Computed values

formula & space group & case & theory & remark & valence band maximum below the vacuum level [eV] & experiment \\
\hline
CuTeBr & Fddd, #70 & two-dimensional crystal, 1L nanosheet & PBE+D3(BJ) & - & 5.03 & - \\
beta-Ge₃N₄ (0001) & - & 7.8 Å thick film & DFT (PBE) & - & 5.94 & - \\
BiSbSeTe₂ & R3m, #160 & two-dimensional crystal, 1L nanosheet & rev-vdW-DF2 & doubtful & 5.34 & - \\
Mg2Zn3Te5 & R3m & (010) surface, 8.7 Å film & PBE+D3 & - & 5.55 & - \\
monoclinic AlNbO₄ (100) & C2/m, #12 & 11.6 Å thick film & r2SCAN meta-GGA & - & 8.05 & - \\
BaH2 & Pnma & (001) surface, 15.5 Å film & HSEsol & - & 4.32 & - \\
TiO₂(B) & C2/m, #12 & (001) face, 12.5 Å thick film & revPBE & - & 6.71 & TiO2 (P42/mnm): ionisation energy 7.36 eV (single crystal, (001) face, photoelectron spectroscopy) \\
C & Fd-3m & (111) surface, 16.5 Å film, hydrogen-capped & DFT (PBE) & - & 3.46 & - \\
In₂GaN₃ (indium gallium nitride) & P3m1, #156 & (112̄0) face, 6.8 Å thick film & DFT (PBEsol) & - & 5.37 & - \\
CuYOS (112̄0) & R3m, #160 & 11.4 Å thick film & DFT (PBEsol) & - & 4.01 & - \\
SnPb3Se4 & - & sheet & DFT (PBE) & doubtful & 4.25 & - \\
BN & F-43m & (110) surface, 6.4 Å film & WC & - & 6.67 & - \\
GaAlAs₂ (gallium aluminum arsenide) & Pmc2₁, #26 & (010) face, 6.9 Å thick film & DFT (PBE) & - & 5.12 & - \\
SiO₂ & - & slab model of the (0001) surface, about 9 Å thick, with selenium in place of the outermost oxygen & PBE0@PBE & - & 7.57 & - \\
zinc-blende MgO (110) & - & 6.5 Å thick film & DFT (PBE) & - & 5.55 & MgO (Fm-3m): ionisation energy 9.1 eV (UPS) \\
La₂YLuO₆ (lanthanum yttrium lutetium oxide) & Cm, #8 & (010) face, 3.8 Å thick film & DFT (PBE) & - & 4.51 & - \\
B₂NP (112̄0) & R3m, #160 & 8.6 Å thick film & SCAN & - & 4.94 & - \\
GaAlNAs (112̄0) & P3m1, #156 & 3.6 Å thick film & DFT (PBEsol) & - & 5.52 & - \\
PtS2 & P-3m1 & sheet, 4 layers & HSE03 & - & 5.67 & - \\
wurtzite InSb (112̄0) & - & 9.4 Å thick film & DFT (PBEsol) & - & 4.81 & InSb (F-43m): ionisation energy 4.8 eV (sum of gap and electron affinity) \\
bulk Janus 3R-MoSSe & - & two-dimensional crystal, 3-layer & PBE+D3(BJ) & doubtful & 5.74 & - \\
Mo2Se3Te & Pmc21 & sheet, 2 layers & HSE06@PBE & doubtful & 4.68 & - \\
W₂SSe₃ & C2/m, #12 & two-dimensional crystal, 2-layer & PBE+D3(BJ) & - & 5.23 & - \\
Zn₂SiO₄ (010) & Pbam, #55 & 4.7 Å thick film & r2SCAN+D3(BJ) & - & 5.23 & - \\